{"formula": "BaCs₃", "sg": "Fm-3m", "xc": "PBEsol", "remark": "doubtful: the cell and its end members may not have kept one structure", "ΔH_mix from the Im-3m end members Ba and Cs [meV atom⁻¹]": 161.9}
{"formula": "zincblende gallium antimonide", "xc": "PBE+D3", "shear modulus (VRH average) [GPa]": 27.87, "E_VRH [GPa]": 70.07, "C11 [GPa]": 75.81, "C12 [GPa]": 34.20, "C44 [GPa]": 33.89, "VRH Poisson's ratio": 0.257, "measured": "shear modulus 34.2 GPa (isotropic average of measured elastic constants), Young's modulus 88 GPa (zincblende, isotropic polycrystal average), C11 88.5 GPa (single crystal, 298 K, adiabatic), C12 40.27 GPa (zinc blende, 300 K), C44 43.2 GPa (ZnS type, single crystal, adiabatic), Poisson's ratio 0.3 (sphalerite)"}
{"formula": "SnGeSe₄", "sg": "C2/m", "case": "2D sheet, N = 2 layers", "xc": "r²SCAN", "VBM depth below vacuum [eV]": 6.0}
{"formula": "Sb₂Se₃ (antimony selenide)", "sg": "Pnma", "case": "2D sheet, N = 3 layers", "xc": "HSE06@PBE", "VBM depth below vacuum [eV]": 5.3, "measured": "Sb2Se3 (orthorhombic, Pbnm setting, Pnma): ionisation energy 5.13 eV ((100) face, XPS valence band edge and secondary electron cut-off)"}
{"formula": "As₂Se₃ (arsenic triselenide)", "sg": "P2₁/c", "xc": "vdW-DF", "hole effective mass (harmonic mean over directions) [m_0]": 0.507}
{"formula": "SnTiS₂Se₂", "sg": "P3m1", "xc": "WC", "electronic density of states near the Fermi level (within about 0.4 eV) [states/eV per atom]": 0.179}
{"formula": "TaCu₃SeS₃", "sg": "R3m", "xc": "PET-OMat-S+D3(BJ) (machine-learned potential)", "compression modulus [GPa]": 45}
{"formula": "wurtzite boron nitride", "case": "(11-20) slab, 6.4-Å-thick slab", "xc": "PBEsol", "remark": "doubtful: it includes the strain energy of another functional's geometry", "surface formation energy [J/m²]": 2.6}